hybrid DFT (HSE06) run on NbFe2Co8 (C2/m), +1.8% shear strain between [010] and [100] finished: calculated bandgap energy = 0.0 eV
PET-OMat-S (machine-learned potential) run on PdIrHf2Si2 (P21/m) finished: average volume per atom = 16 Å3/atom
vdW-DF2 run on Ni2Co3Mo5 (Cm), at a pressure of 10 GPa finished: average DOS within approximately ±0.2 eV of the Fermi level = 1.098 states/eV per atom
hybrid DFT (HSE06) run on CdS (R3m), uniaxial [1-100] strain of +1.5% finished: average volume per atom = 26 Å3/atom; vs experiment: unstrained CdS (F-43m): volume 24.81 Å³/atom (diffraction)